Calculated properties

formula & symmetry & case & lab value & theory & remark & highest zone-center phonon frequency [cm⁻¹] \\
\hline
BaTl$_2$Se$_4$ & #66 & - & - & rev-vdW-DF2 & without LO-TO splitting & 194 \\
KRbI$_2$O$_6$ & #6 & - & - & DFT-r2SCAN & without LO-TO splitting & 800 \\
MgAg$_2$SiTe$_4$ & #121 & (100) plane strained biaxially by -1% & - & DFT-r2SCAN & without LO-TO splitting & 351 \\
manganese ditelluride & #164 & - & MnTe2 (Pa-3): highest zone-centre phonon = 183 cm⁻¹ (single crystal, polarised Raman scattering) & DFT (LDA) & doubtful; without LO-TO splitting & 256 \\
Ti3MoN4 & P-6m2 & - & - & DFT-HSE06 & without LO-TO splitting & 607 \\
Al$_4$AsS$_3$ & #139 & +3.6% uniaxial deformation along [001], cell otherwise fixed & - & DFT-PBEsol & without LO-TO splitting & 294 \\
MoIr$_2$ & #63 & - & - & DFT-r2SCAN & without LO-TO splitting & 242 \\
BePb$_2$Zn$_2$Te$_5$ & #160 & - & - & PET-OMat-S (machine-learned potential) & without LO-TO splitting & 414 \\
sulphuric acid & #15 & - & - & HSE06+D3(BJ) & without LO-TO splitting & 3197 \\
Rb$_2$NaGaI$_4$ & #10 & at a pressure of 1 GPa & - & DFT-PBEsol & without LO-TO splitting & 140 \\
BaZrAs$_2$ & #194 & - & - & DFT-PBEsol & without LO-TO splitting & 224 \\
Mg$_6$SSe$_2$Te$_3$ & #6 & ε$_{biax}$ = +2.4% in the (100) plane, all other strains zero & - & DFT-r2SCAN & without LO-TO splitting & 308 \\